Experiment gives Ag3AsO4 (P-43n) a band gap of 1.55 eV (powder, diffuse reflectance). According to HSE06, Ag3AsO4 [P-43n, #218] (remark: doubtful) has a theoretical minimum direct band gap of 1.339 eV. In the lab, unstrained MgTe (F-43m) shows a band gap of 3.5 eV (quoted in the Experimental column of Table 1). At the r2SCAN level, rock-salt MgTe (+1% uniaxial strain parallel to [001]) shows a theoretical minimum direct band gap of 2.746 eV. According to HSE06, ScIn3AlN5 [Imm2] (+3% biaxial strain in the (001) plane) has a theoretical minimum direct band gap of 1.619 eV, a strain-induced change in total energy of 10.73 meV/atom and an average in-plane stress (tensile positive) of 3.906 GPa. According to HSE06, Ba3Lu2S6 [I4/mmm, #139] has a theoretical minimum direct band gap of 2.448 eV and an optical transition energy (median) of 6.973 eV. According to HSE06, ordered Ge1.5Si1.5N4 [R3, #146] ((0001) biaxial strain, ε = +1.5%) has a theoretical minimum direct band gap of 4.349 eV. At the M08-SO level, pyrochlore Bi2Sn2O7 [Fd-3m] (-1% uniaxial strain along [110]) shows a theoretical minimum direct band gap of 6.637 eV and an optical transition energy (median) of 10.37 eV. At the r2SCANh level, Pt2Se8SnZr [P1, #1] ((001) biaxial strain, ε = +2%) shows a theoretical minimum direct band gap of 1.549 eV. According to PBEsol, α-Ga4GeO8 ([010] axis strained by +3%, remaining dimensions unchanged) has a theoretical minimum direct band gap of 1.952 eV. At the mBJ level, ordered Sr0.5Ca0.5InAlTe4 [P422, #89] shows a theoretical minimum direct band gap of 1.486 eV. According to PBEsol, Cl6Fr2Te [Fm-3m, #225] ((110) biaxial strain, ε = +2.4%) has a theoretical minimum direct band gap of 2.827 eV. Experimentally, unstrained NbO4Y (C2/c) has a band gap of 4.1 eV (powder, absorption edge and luminescence excitation). According to PBEsol, fergusonite NbO4Y [C2/c, #15] (shear strain of +2.25% between the [100] and [010] directions) has a theoretical minimum direct band gap of 3.728 eV. At the HSE12 level, C7H8Te [P21, #4] (using the C7H8Se cell parameters) shows a theoretical minimum direct band gap of 3.825 eV. As measured, unstrained OPb (P4/nmm) has a smallest direct gap of 2.84 eV (300 K, optical absorption). According to MGGAC, beta-OPb [Pbcm, #57] ((100) biaxial strain, ε = +3.6%) has a theoretical minimum direct band gap of 2.775 eV. At the PBEsol level, UCu2P2O10 [C2/m] (+2% biaxial strain in the (010) plane) shows a theoretical minimum direct band gap of 0.816 eV. According to DD-PBE0, Na2InAlSe4 [I-4] has a theoretical minimum direct band gap of 3.209 eV. At the r2SCAN+rVV10 level, AlCuO5Sc2 [P3m1, #156] (using the CuGa2AlO5 cell parameters) shows a theoretical minimum direct band gap of 0.467 eV.